Computed values

Sc2W (I4/mmm) by DFT (r2SCAN) → formation energy per atom 0.34 eV atom⁻¹
Co2Ag3Al3 (P4/mmm), at 5 GPa by PBEsol+DMFT → largest long-lived d-shell local moment in the paramagnetic state 0.350 μB, instantaneous d-shell moment (maximum over sites) 1.364 μB, quasiparticle mass enhancement 1/Z 1.625
cubic BZO (Pm-3m), -1% biaxial strain in the (110) plane by HISS (remark: doubtful) → mh* (harmonic average over directions) 1.154 m₀
C8H10N2O3 (Cc), at 4 GPa by r2SCAN+D3(BJ) → cell length a 13.26 Å, density 1.719 g/cm^3, average nearest-neighbor distance 1.132 Å, shortest center-to-vertex distance in the N coordination polyhedron 1.027 Å, d_max from N to its first coordination shell 1.352 Å, relative change in volume ΔV/V0 -17.02 % [experimental value: C8H10N2O3 (Cc): a = 14.15, b = 9.285, c = 8.108 Å (single crystal, 223 K, single-crystal X-ray diffraction, on the paper's own axes)]
K2MoOCl5 (I4mm), -3% uniaxial strain along [100], other dimensions held by SevenNet-l3i5+D3(BJ) (machine-learned potential) → elastic strain energy 2.314 meV/atom, σ (uniaxial, tension positive) -1.023 GPa
CsRb2Ag3As2 (R-3m), -3% biaxial strain in the (0001) plane by DD-RSH-CAM → calculated Eg 2.14 eV
Pd3S (Cmcm), +1.5% uniaxial strain along [100] by PET-MAD-S 1.6 (machine-learned potential) → average volume per atom 15.8 Å3/atom
chalcopyrite copper aluminum sulfide (I-42d), +6.75% shear strain between [100] and [001] by sX-LDA → calculated lowest direct band-gap energy E_dir 3.073 eV [experimental value: unstrained CuAlS2 (chalcopyrite, I-42d): band gap 3.5 eV]